compound & space group & system & functional & result & measured \\
\hline
BaMoP$_2$O$_8$ & C2/m, #12 & - & r2SCAN+rVV10 & net moment 0.00 μB/atom & - \\
wurtzite ZnO & - & - & DD-RSH-CAM with spin-orbit coupling & calculated band gap 3.92 eV & band gap 3.37 eV (wurtzite, bulk) \\
TaZrLuO$_6$ & Cm, #8 & - & HSE06 & energy of formation -3.34 eV/atom & - \\
AlZr4RuI4 & P-3m1 & - & rev-vdW-DF2 & density 6.09 g/cm³; states at Fermi level 0.532 per eV per atom & - \\
YBiTe3 & P3m1 & - & rev-vdW-DF2 & net moment 0.00 μB/atom & - \\
VBr$_2$ & P-3m1, #164 & bands: r2scan & constrained RPA (on r2SCAN's bands without spin) & repulsion U in the frontier d bands by constrained RPA 4.0 eV; Hund's coupling J in the frontier d bands by constrained RPA 0.44 eV; ratio U/W of the frontier d bands by constrained RPA 3.38; ratio of the cost of moving an electron between two ions to its orbitals' spread by hopping 3.59 & - \\
U$_3$Fe$_2$Fr$_2$O$_{13}$ & R-3m, #166 & - & r2SCAN+U & volume 18.2 Å³/atom & - \\
AlPd$_2$Li & Fm-3m, #225 & - & PBE & net moment 0.00 μB/atom & - \\
WO$_2$Cl$_2$ & Pmc2$_1$, #26 & - & HSE06 & calculated least direct gap 3.32 eV & WO2Cl2 (Cc): band gap 2.8 eV (UV-vis diffuse reflectance) \\
Li$_2$VO$_6$As & Pna2$_1$, #33 & - & r2SCAN+U & volume 10.7 Å³/atom & - \\
LaNaO$_2$ & P3m1, #156 & - & r2SCAN & density 4.55 g/cm³; cohesive energy 5.49 eV/atom & - \\
Ni4Ta2O9 & Pbcn & - & r2SCAN+U & volume 10.6 Å³/atom & - \\
Al$_3$AuAg$_2$Gd$_3$ & P-62m, #189 & - & r2SCAN & energy of formation -0.53 eV/atom & - \\
Mn$_2$BaAs$_2$ & I4/mmm, #139 & - & PBE & net moment 0.00 μB/atom & - \\
ZrRhBi & F-43m & - & r2SCAN+rVV10 & density 10.29 g/cm³; energy above competing phases -226 meV/atom; cohesive energy 5.62 eV/atom & - \\
MnCdS$_2$ & R3m, #160 & - & r2SCAN & density 4.10 g/cm³; energy above competing phases 21 meV/atom; cohesive energy 3.50 eV/atom & - \\
chalcopyrite GaCuSe$_2$ & I-42d, #122 & - & r2SCAN+rVV10 & density 5.62 g/cm³; energy above competing phases -39 meV/atom; cohesive energy 3.70 eV/atom & density 5.56 g/cm³ (chalcopyrite), cohesive energy 3.456 eV per atom (mass spectrometry) \\
ScRb$_3$F$_6$ & P2$_1$/c, #14 & - & r2SCAN & volume 19.3 Å³/atom & - \\
Co$_2$CaGe$_2$ & I4/mmm, #139 & - & r2SCAN & shear modulus 71 GPa; Young's modulus 174 GPa & - \\
PtVTa$_2$ & Ama2, #40 & - & PBE & density 15.39 g/cm³; energy above competing phases 21 meV/atom; cohesive energy 7.20 eV/atom; states at Fermi level 1.16 per eV per atom & - \\
alpha-BiBr & - & - & r2SCAN+D4 & density 6.77 g/cm³; energy above competing phases 13 meV/atom & - \\
HfNi & Fd-3m & - & r2SCAN & net moment 0.00 μB/atom & - \\
IrLiS$_2$ & P3m1, #156 & - & r2SCAN+rVV10 & energy of formation -0.80 eV/atom & - \\
Sn$_4$AuCs$_5$ & R-3, #148 & no spin & r2SCAN & density 4.24 g/cm³; cohesive energy 2.31 eV/atom & - \\